DFT results

AgAuTeS3 (space group #11)
functional: HSE06
theoretical Eg: 0.48 eV

Ag3Au6Zn (space group #11)
functional: r2SCAN
theoretical Eg: 0.00 eV

SrBe2P2 (space group #139)
functional: r²SCAN+rVV10
theoretical Eg: 0.98 eV

Sr6Ce2O9 (space group #63)
functional: r2SCAN
theoretical Eg: 0.28 eV

LaScSe3 (space group Pnma)
functional: HSE06
theoretical Eg: 2.24 eV

BaSr5O6 (space group #12)
functional: HSE06
theoretical Eg: 4.44 eV

Li10Sr5Ge4SiO20 (space group #5)
functional: HSE06
theoretical Eg: 5.89 eV

HfTa2N2 (space group R-3m)
functional: r2SCAN
theoretical Eg: 0.00 eV

Cs3Y6Sb2AsTe6 (space group #162)
functional: r²SCAN+rVV10
theoretical Eg: 0.58 eV

Cu3VSe4 (copper vanadium selenide) (space group #215)
functional: HSE06
theoretical Eg: 1.73 eV

MgF2 (magnesium difluoride) (space group #227)
functional: HSE06
theoretical Eg: 8.58 eV
experiment: MgF2 (P42/mnm): band gap 12.4 eV (reflectance)

LaZnPO (space group #129)
functional: HSE06
theoretical Eg: 1.41 eV
experiment: band gap 1.5 eV (approximate)

NaZr2NS2 (space group P-3m1)
functional: r2SCAN
theoretical Eg: 0.00 eV

Cd3(CO3)(SeO3)(OH)2 (space group #62)
functional: HSE06
theoretical Eg: 4.82 eV

ZnSc2Se4 spinel
functional: HSE06
theoretical Eg: 0.99 eV
experiment: band gap 1.33 eV (powder, band-to-band photoluminescence peak)

Cu2ZnSiTe4 (space group #82)
functional: HSE06
theoretical Eg: 1.26 eV
experiment: Cu2ZnSiTe4 (tetragonal, I-42m): band gap 1.47 eV

TlVO3 (thallium(I) metavanadate) (space group #57)
functional: HSE06
theoretical Eg: 4.35 eV

massicot (plumbous oxide)
functional: HSE06
theoretical Eg: 2.96 eV
experiment: band gap 2.7 eV (at an unstated temperature)

Dy6Ge2SiS14 (space group P3)
functional: r2SCAN
remark: 4f levels left out
theoretical Eg: 1.48 eV

ZnSiTeO6 (space group #149)
functional: r2SCAN
theoretical Eg: 3.30 eV

TiV4W8Hg2 (space group #11)
functional: r2SCAN
theoretical Eg: 0.00 eV

VO(AsO4) (vanadyl arsenate) (space group #85)
functional: r²SCAN+rVV10
theoretical Eg: 2.49 eV

BeAl3SiAs5 (space group P2)
functional: HSE06
theoretical Eg: 0.86 eV

CaPbGeO4 (space group Pnma)
functional: HSE06
theoretical Eg: 4.16 eV

YHI2 (space group #194)
functional: HSE06
theoretical Eg: 3.61 eV

ZnH4As2O8 (space group I-42d)
functional: evGW0
theoretical Eg: 7.71 eV

CuAlGeSiP4 (space group #7)
functional: HSE06
theoretical Eg: 0.99 eV

BaY2O4 (barium yttrium oxide) (space group #10)
functional: HSE06
theoretical Eg: 4.05 eV

KC3H3O4N2·H2O (space group Pnnm)
functional: HSE06
theoretical Eg: 4.85 eV

Zn4Ta2O9 (space group #165)
functional: HSEsol
theoretical Eg: 4.75 eV

Ga2S3 (digallium trisulfide) (space group #82)
functional: DD-r²SCANH with spin-orbit coupling
theoretical Eg: 3.94 eV
experiment: Ga2S3 (Cc): band gap 3.2 eV

AlV3Mo6S18 (space group #194)
functional: HSE06
theoretical Eg: 0.57 eV